Computed values

When K<sub>2</sub>Cd<sub>2</sub>STe<sub>2</sub> [C2/m] is calculated with GW (G₀W₀@r2SCAN), the calculated energy band gap is 2.78 eV.
When In<sub>3</sub>GaS<sub>3</sub>Se<sub>3</sub> [R3] is calculated with HSE06, the calculated energy band gap is 0.39 eV.
We ran HSE06 on Mg<sub>2</sub>Os<sub>2</sub>P [P4/mbm] and found that its calculated energy band gap is 0.00 eV.
We ran LDA on NiNbP<sub>2</sub> [P6<sub>3</sub>/mmc] (on the lattice of NiMoP2) and found that its calculated energy band gap is 0.00 eV.
We ran r²SCAN on TaP [I41md] (+1.6% biaxial strain in the (001) plane, other dimensions held) and found that its calculated energy band gap is 0.00 eV. When unstrained TaP (I41md) is measured, the band gap is 0 eV (metallic, no gap).
We ran v2-sregTM on Be<sub>3</sub>Zn<sub>3</sub>S<sub>2</sub>Se<sub>4</sub> [Cm] and found that its calculated energy band gap is 2.72 eV.
We ran PBE0 on BeZn<sub>2</sub>OTe<sub>2</sub> [P6<sub>3</sub>mc] and found that its calculated energy band gap is 1.08 eV.
When VB<sub>2</sub> [R-3m] (+1.6% uniaxial strain along [0001]) is calculated with HSE06, the calculated energy band gap is 0.00 eV. In the lab, unstrained VB2 (P6/mmm) shows a band gap of 0 eV (a metal, no gap).
We ran HSE06 on V<sub>3</sub>Mo<sub>2</sub> [R-3m] (-2.25% uniaxial strain along [0001]) and found that its calculated energy band gap is 0.00 eV.
We ran HSE06+D3(BJ) on ordered SnS<sub>1.5</sub>Se<sub>0.5</sub> [P-1] (-0.8% biaxial strain in the (100) plane) and found that its calculated energy band gap is 1.48 eV.
We ran HSE06 on RuPdSi [F-43m] and found that its calculated energy band gap is 0.00 eV.
When GaAsO<sub>4</sub> [I-4] is calculated with PBEsol+U, the calculated energy band gap is 3.60 eV.